Simulation summary

Within hybrid DFT (HSE06), GeMoN2S [No. 156] is found to have a computed band gap of 1.94 eV.
KIO3 [No. 161] was studied in G0W0 with spin-orbit coupling, where its computed band gap equals 5.05 eV. When KIO3 (P1) is measured, the optical gap is 4.02 eV (single crystal, 298 K, optical absorption edge).
Within DFT (r2SCAN), Mg9Sr8Na7 [No. 166] is found to have a computed band gap of 0.00 eV.
Ru4AgLaO12 [No. 12] was studied in hybrid DFT (HSE06), where its computed band gap equals 1.63 eV.
Sc4In2O9 [P-3c1] was studied in hybrid DFT (HSE06), where its computed band gap equals 5.40 eV.
Ga3CsS5 [No. 14] was studied in hybrid DFT (HSE06), where its computed band gap equals 4.01 eV.
Within hybrid DFT (HSE06), W2HfO8 [No. 15] is found to have a computed band gap of 4.71 eV.
Within r2SCANh, Zn7Hg5S12 [No. 82] is found to have a computed band gap of 1.83 eV.
Within hybrid DFT (HSE06), CuPt-ordered In0.5Ga0.5As [No. 160] is found to have a computed band gap of 0.50 eV. As measured, In0.5Ga0.5As (alloy) has a band gap of 0.8 eV (polycrystal, 100 K, direct, n = 5e16 to 2.5e18 cm-3, photoconductivity).
Within r2SCAN+U, TaW5O20N [No. 35] is found to have a computed band gap of 1.56 eV.
Zn5(CN2)4(OH)F [No. 44] was studied in DD-r2SCANH with spin-orbit coupling, where its computed band gap equals 5.58 eV.
Ca2Sb2O7 [No. 74] was studied in G0W0 with spin-orbit coupling, where its computed band gap equals 4.65 eV. Experimentally, Ca2Sb2O7 (Imma) has a band gap of 4.5 eV (orthorhombic, powder, UV-vis diffuse reflectance).
Within hybrid DFT (HSE06), TaLiCs2O4 [No. 36] is found to have a computed band gap of 5.60 eV.
Within HSE06 with spin-orbit coupling, ThBe2B2O7 [No. 31] is found to have a computed band gap of 6.46 eV.
Sn2HfSe4 [No. 55] was studied in hybrid DFT (HSE06), where its computed band gap equals 1.29 eV.
Within hybrid DFT (HSE06), HfPtSi [F-43m] is found to have a computed band gap of 1.69 eV.
Within hybrid DFT (HSE06), SnCdCs2Te4 [No. 15] is found to have a computed band gap of 1.35 eV.
Within hybrid DFT (HSE06), Al6PbP6Se2S24 [No. 1] is found to have a computed band gap of 2.21 eV.
NaGeB6 [No. 63] was studied in hybrid DFT (HSE06), where its computed band gap equals 3.06 eV.
NaCuSeF [P4/nmm] was studied in r2SCAN+rVV10, where its computed band gap equals 0.00 eV.
Within DD-r2SCANH with spin-orbit coupling, SnIn2ZnP4 [No. 121] is found to have a computed band gap of 1.57 eV.
Within DFT (r2SCAN), Zn2Pt2GeO8 [C2/m] is found to have a computed band gap of 0.72 eV.
Within hybrid DFT (HSE06), TiCu4Se4 [No. 160] is found to have a computed band gap of 0.84 eV. Experiment gives TiCu4Se4 (cubic, sulvanite-related 2x2x2 superstructure, F-43c) a band gap of 1.15 eV (film, spectroscopic ellipsometry).
RuFe3S8 [No. 10] was studied in hybrid DFT (HSE06), where its computed band gap equals 2.14 eV.
Within optB86b-vdW, Rb2O [P-3m1] is found to have a computed band gap of 0.60 eV.
Within r2SCANh, Pb4Sn2TaSbO13 [C2] is found to have a computed band gap of 2.60 eV.
Ge2Si5As [P-3m1] was studied in r2SCAN+D4, where its computed band gap equals 0.43 eV.
Ge3TeSe2 [No. 62] was studied in r2SCAN+rVV10, where its computed band gap equals 0.44 eV.
Within HSEsol, CaI2Cl4 [No. 74] is found to have a computed band gap of 2.28 eV.
Within HSE06+D3, Si2CS2 [No. 119] is found to have a computed band gap of 1.43 eV.
ordered W0.5Mo0.5S4 [No. 1] was studied in DD-r2SCANH with spin-orbit coupling, where its computed band gap equals 1.89 eV.
Within DFT (r2SCAN), HoNb3O6 [P6322] (remark: 4f levels left out) is found to have a computed band gap of 1.67 eV.